First-principles data

Formula & Symmetry & Method & Remark & Result & experimental value \\
\hline
LiYZrO4 & P2/c & HSE06 & - & theoretical band-gap energy 6.2 eV & - \\
As2 Ce1 Pd2 & P4/nmm, tetragonal & PBE & - & enthalpy of formation -0.8 eV atom⁻¹ & - \\
B2 Ge1 Mg1 O6 & R$\bar{3}$, rhombohedral & r2SCAN & - & mass per unit volume 4.10 g/cm3; decomposition energy (negative if stable) -11 meV/atom; cohesion energy 5.98 eV atom⁻¹ & - \\
Pt3 Sc3 V2 & P6$_3$/mcm, hexagonal & r2SCAN & - & mass per unit volume 9.67 g/cm3; decomposition energy (negative if stable) 101 meV/atom; cohesion energy 5.70 eV atom⁻¹; density of states at the Fermi energy 0.77 per eV per atom & - \\
I3 Sr1 Tl1 & R3c, rhombohedral & a learned potential, harmonic, on a structure that the potential relaxed and DFT didn't & - & lowest zone-center optical phonon frequency (MLIP, imaginary shown as negative) 23 cm^-1; maximum phonon frequency at Γ from a machine-learned interatomic potential (no NAC) 133 cm^-1; phonon ω$_{min}$ over cell-doubling q (ML potential, < 0 if imaginary) 11 cm^-1; MLIP minimum phonon frequency ω$_{min}$ (negative if imaginary, otherwise 0) 0 cm^-1; MLIP maximum phonon frequency 154 cm^-1; ⟨ω$_{ph}$⟩ (ML potential) 66 cm^-1 & - \\
C4 Cu1 Na1 Sr1 & Cm, monoclinic & r2SCAN & - & high-frequency dielectric constant ε$_∞$ (r2SCAN) 4.26 & - \\
scheelite-type PWO & - & r2SCAN & without LO-TO splitting & maximum zone-center phonon frequency (no LO-TO splitting) 918 cm^-1 & highest zone-centre phonon 906 cm⁻¹ (scheelite, 300 K, Raman scattering) \\
Tm3Pt4Ge4 & Immm & PBE & 4f moments left out & net magnetic moment μ 0.0 μB per atom & - \\
Cl2 Cu5 Fe3 S6 & P$\bar{4}$m2, tetragonal & r2SCAN & - & maximum magnetic moment on an individual atom 3.38 μ_B; saturation magnetic polarisation J$_s$ 0.00 T; E(lowest non-FM order) − E(FM) -374 meV per magnetic atom & - \\
F7 Fe1 Pb1 & C2/c, monoclinic & r2SCAN+U & - & net magnetic moment μ 0.0 μB per atom & - \\
Ba4 La1 Sb1 Te4 & R3m, rhombohedral & r2SCAN+rVV10 & - & net magnetic moment μ 0.0 μB per atom & - \\
OsB3 & P-6m2 & r2SCAN & - & modulus of rigidity (G) 207 GPa; elastic modulus 513 GPa & - \\
Al1 Ce2 Si3 & Imm2, orthorhombic & r2SCAN & - & net magnetic moment μ 0.0 μB per atom & - \\
cesium cobalt trichloride & P6$_3$/mmc, hexagonal & r2SCAN+rVV10 & - & mass per unit volume 3.79 g/cm3; decomposition energy (negative if stable) -32 meV/atom; cohesion energy 3.60 eV atom⁻¹ & - \\
F3 Tl1 V1 & Pm$\bar{3}$m, cubic & r2SCAN+rVV10 & - & theoretical band-gap energy 1.0 eV & - \\
F6 Fe1 K1 Ni1 & P4$_2$/mmc, tetragonal & r2SCAN+U & - & theoretical band-gap energy 2.9 eV & - \\